VMo (Pm-3m) was studied in DFT-HSE06, where its theoretical band gap Eg equals 0.0 eV.

orthorhombic Lu3NbO7 (lutetium niobium oxide) (Cmcm, orthorhombic) was studied in DFT-r2SCAN, where its theoretical band gap Eg equals 3.1 eV. Experimentally, Lu3NbO7 (alloy, Fm-3m) has a band gap of 3.8 eV (absorption edge in optical transmission).

A (10-10) film of PrCd2 (about 9 Å thick, with Li for the outermost Cd) was studied in PBEsol+U+SOC, where its theoretical band gap Eg equals 0.0 eV.

The (11-20) facet of trigonal Zr3NbGa2C2 (zirconium niobium gallium carbide) (P3m1, trigonal) (6.5 Å film) was studied in DFT-r2SCAN, where its theoretical band gap Eg equals 0.0 eV.